Computed values

DFT-LDA gives the (10-10) surface of hexagonal Pd2Ge (space group P-62m) (17.3 Å film) a calculated energy band gap of 0.00 eV. MACE-MPA-0+D3(BJ) (machine-learned potential) gives InAl4N5 (space group C2/m) an average volume per atom of 9.1 A^3/atom. RPBE gives the (110) chalcopyrite zinc silicon arsenide surface (t_film = 7.9 Å) (remark: doubtful: it includes the strain energy of another functional's geometry) a specific surface energy of 0.47 J m⁻². RPBE predicts that the (110) anatase-type zirconia surface (t_film = 5.6 Å) has an E_vac − E_VBM of 6.53 eV. GGA-PBE gives the (010) Ta2AsP surface (space group No. 44) (t_film = 5.1 Å) a work function of 4.52 eV. GGA-PBE predicts that K2HN (space group No. 160) has a length of lattice vector a of 4.957 Å, a c lattice constant of 12.17 Å, a crystallographic density D_x of 1.794 g/cm3, a mean nearest-neighbour (NN) spacing of 1.815 Å and an average nearest-neighbor distance for potassium atoms of 2.587 Å. GGA-PBEsol gives the (11-20) α-bismuth surface (t_film = 6.9 Å) a specific surface energy of 0.52 J m⁻². Measurements on Bi (phase not stated) find a mean surface energy of 0.55 J/m² (523 K). GGA-PBEsol predicts that a neutral N vacancy (next to 2 In and 4 Sc) in Sc3InN4 (space group Cmmm) (32-atom cell) has a calculated maximum gap around the Fermi energy of 0.334 eV and a calculated highest occupied to lowest unoccupied eigenvalue gap of 0.000 eV. GGA-PBE predicts that the Zn_Al defect (next to 10 Al and 2 Nb) in Al5Nb (space group No. 15) (site fraction 1/30) (remark: doubtful: it includes the strain energy of another functional's geometry) has a substitutional energy of 0.50 eV. DFT-LDA gives FeLa2ScO6 (space group No. 148) (remark: not the ground state) a directionally averaged hole effective mass (harmonic mean) of 1.108 m₀ and a largest local spin magnetic moment μ_spin of 4.099 μ_B. HSEsol gives a sheet of Sn4ZrHfS12 (remark: doubtful: it includes the strain energy of another functional's geometry) a mixing enthalpy ΔH_mix with respect to HfSn2S6 and ZrSn2S6 in the same 2D structure of 0.035 meV per atom. GGA-PBE predicts that SnCoNa2O4 (space group No. 12) has a largest local spin magnetic moment μ_spin of 2.491 μ_B. r2SCAN meta-GGA gives the Ag_Pd defect in PdFeSi4 (space group No. 166) (site fraction 1/4) a substitutional energy of 2.13 eV. r2SCAN0 predicts that the (11-20) surface of ScAlO3 (space group R3c) (7.7 Å film) has a calculated energy band gap of 6.47 eV. r2SCAN meta-GGA predicts that MoWTi2Si4 (space group No. 25) has a DOS within ~0.4 eV of E_F of 0.405 states/eV per atom. vdW-DF predicts that a sheet of ScGeSbTe4 (remark: doubtful) has an E_vac − E_CBM of 4.48 eV. PET-OMat-S (machine-learned potential) predicts that Zn2Mg2CdTe5 (space group No. 6) has an average volume per atom of 32.9 A^3/atom. GGA-PBEsol predicts that the Va_C× defect in PtNa2C2 (space group No. 164) (30-atom supercell) has a net spin magnetisation per cell of 2 μ_B and a largest local spin magnetic moment μ_spin of 1.026 μ_B. MACE-MPA-0 (machine-learned potential) gives the (001) body-centered cubic molybdenum surface (t_film = 11.1 Å) a specific surface energy of 3.24 J m⁻². When Mo (bcc, Im-3m) is measured, the mean surface energy is 2.2 J/m². rVV10 predicts that the (001) rock-salt hafnium carbide surface (space group No. 225) (t_film = 9.3 Å) (remark: doubtful: it includes the strain energy of another functional's geometry) has a specific surface energy of 1.98 J m⁻². In the lab, HfC (phase not stated) shows a mean surface energy of 1.825 J/m² (1773 K, multiphase equilibrium). SevenNet-l3i5 (machine-learned potential) predicts that the Va_Ga× defect (site 1 of 6) in Ga3As2Sb (space group No. 8) (vs. pure elements, 36 atoms/cell) has an E_f of 1.86 eV. r2SCAN meta-GGA predicts that the (100) surface of Cu3Al (space group Pmmn) (4.2 Å film) has a work function of 4.68 eV. GGA-PBEsol gives the P_Si defect (site 1 of 4) in Sn3Ge3Si4 (space group No. 160) (doped with 25% phosphorus) (remark: doubtful) a DOS within ~0.4 eV of E_F of 0.275 states/eV per atom. SevenNet-l3i5 (machine-learned potential) gives SnPb4MgS6 (space group No. 10) a ΔH_f of -0.64 eV per atom. HSE06@PBE predicts that the (110) SnSSe surface (space group No. 74) (t_film = 5.3 Å) has a calculated energy band gap of 1.86 eV. Experiment gives SnSSe (alloy, P-3m1) a band gap of 1.59 eV (nanostructure, diffuse reflectance). SevenNet-l3i5 (machine-learned potential) predicts that Si3GeN4O2 (space group P1) has a ΔH_f of -1.39 eV per atom. PET-MAD-S 1.6 (machine-learned potential) gives the (0001) surface of SiGe (space group P-6m2) (12.9 Å film, hydrogen-capped) a surface formation energy with respect to the bulk and H2 molecules of 0.346 J m⁻². GGA-PBEsol gives a neutral Al-on-Ag antisite in AgAl6 (space group C2/m) (28-atom cell, Al-rich) (remark: doubtful) an E_f of -0.13 eV. DFT-LDA gives TaHfC2 (space group No. 123) a DOS within ~0.4 eV of E_F of 0.238 states/eV per atom. PET-OMAD-S+D3(BJ) (machine-learned potential) gives AlB3N2P2 (space group No. 8) (remark: without LO-TO splitting) a highest optical phonon frequency at Γ of 1338 cm^-1. DFT-LDA gives the Va_O× defect (site 3 of 4) in Sn2HfGeO8 (space group No. 35) (vs. pure elements, 24 atoms/cell) (remark: doubtful: it includes the strain energy of another functional's geometry) an E_f of 4.36 eV. MACE-MPA-0 (machine-learned potential) predicts that Nb2Y3La3O14 (space group No. 5) has an average volume per atom of 14.4 A^3/atom.